First-principles data

ZrB$_8$ (R$\bar{3}$m, no. 166) was studied in r2SCAN, where its density equals 4.04 g/cm³, its energy above competing phases equals 177 meV/atom, its cohesive energy equals 6.31 eV/atom and its states at Fermi level equals 0.09 per eV per atom.
Within r2SCAN+U, AgMo$_3$O$_6$(PO$_4$)$_2$ (P2$_1$/m, no. 11) is found to have a volume of 13 Å³/atom. Measurements on it find a volume of 12.81 Å³/atom (diffraction).
Within r2SCAN+rVV10, chalcopyrite CdSnAs2 (I-42d) is found to have a density of 5.65 g/cm³, an energy above competing phases of -52 meV/atom, a cohesive energy of 2.91 eV/atom and a states at Fermi level of 0.00 per eV per atom. Experimentally, it has a density of 5.72 g/cm³ (chalcopyrite).
Within r2SCAN, SrHf$_2$O$_5$ (P1, no. 1) is found to have a theoretical least direct gap of 4.15 eV.
Within r2SCAN, CuNiO3 (Cmmm) is found to have a formation energy of -0.8 eV/atom.
Ni$_2$Pt$_3$ (Immm, no. 71) was studied in r2SCAN, where its bulk modulus equals 235 GPa.
Within r2SCAN, EuPtTiTe$_5$ (P$\bar{1}$, no. 2) (remark: the magnetic order is undecided) is found to have a magnetic moment of 0.9 μB/atom.
CaCd$_7$Al$_4$As$_4$S$_8$ (R3m, no. 160) was studied in r2SCAN+rVV10, where its cohesive energy equals 3.47 eV/atom.
Within r2SCAN, Mn3Al2Sn5Si4 (P4/mmm) is found to have a largest atomic moment of 0.89 μB, a magnetisation of 0.00 T, a size of the spin polarisation at Fermi level of 0.00 % and a lead of parallel spins over the best other order of -30 meV per magnetic atom.
BiOF (bismuthyl fluoride) (I4$_1$md, no. 109) was studied in r2SCAN, where its volume equals 20 Å³/atom. When BiOF (P4/nmm) is measured, the volume is 14.57 Å³/atom (diffraction).
Within PBEsol, CoPd5Si3 (Amm2) is found to have a volume of 13 Å³/atom.
V$_3$WN$_4$ (P$\bar{6}$m2, no. 187) was studied in r2SCAN, where its volume equals 9 Å³/atom.
Within r2SCAN, UB2 (P6/mmm) (remark: the magnetic order is undecided) is found to have a largest atomic moment of 1.02 μB, a magnetisation of 0.42 T, a size of the spin polarisation at Fermi level of 20 % and a lead of parallel spins over the best other order of 2 meV per magnetic atom.
The (112) surface of Mn2FeS3 (I-4m2) was studied in r2SCAN (remark: may be polar), where its surface energy equals 0.9 J/m2.
ScIrSbTe5 (C2/m) was studied in r2SCAN+rVV10, where its theoretical band gap equals 0.0 eV.
Within r2SCAN+U+rVV10, ZnNiSb$_2$O$_5$ (P$\bar{1}$, no. 2) is found to have a theoretical band gap of 1.9 eV.
Fe$_9$Al$_{13}$Ge$_2$ (P2/m, no. 10) was studied in r2SCAN, where its density equals 5.54 g/cm³, its energy above competing phases equals 49 meV/atom, its cohesive energy equals 4.20 eV/atom and its states at Fermi level equals 0.21 per eV per atom.
HfMnZn$_2$ (P6$_3$mc, no. 186) (compare: mixture) was studied in PBEsol against the same mixture relaxed again, where its energy in PBEsol above the mixture of its competing phases equals 68 meV per atom.
Within r2SCAN, NiAuS$_2$ (R$\bar{3}$m, no. 166) is found to have a volume of 18 Å³/atom.
Rh3F4 (Pm-3n) was studied in r2SCAN, where its density equals 6.54 g/cm³, its energy above competing phases equals 430 meV/atom, its cohesive energy equals 3.78 eV/atom and its states at Fermi level equals 0.27 per eV per atom.
Y$_2$Co$_3$Ru (R$\bar{3}$m, no. 166) was studied in r2SCAN, where its density equals 7.76 g/cm³, its energy above competing phases equals 22 meV/atom, its cohesive energy equals 4.96 eV/atom and its states at Fermi level equals 0.51 per eV per atom.
Mo$_2$Re$_2$H$_3$ (P3m1, no. 156) was studied in r2SCAN, where its shear modulus equals 125 GPa and its Young's modulus equals 327 GPa.
Within r2SCAN+rVV10, the (211) facet of Cs$_2$CaTe$_2$ (Ibam, no. 72) is found to have a surface energy of 0.3 J/m2.
Within r2SCAN+rVV10, Sr$_2$HgTl (Fm$\bar{3}$m, no. 225) is found to have a shear modulus of 18 GPa and a Young's modulus of 47 GPa.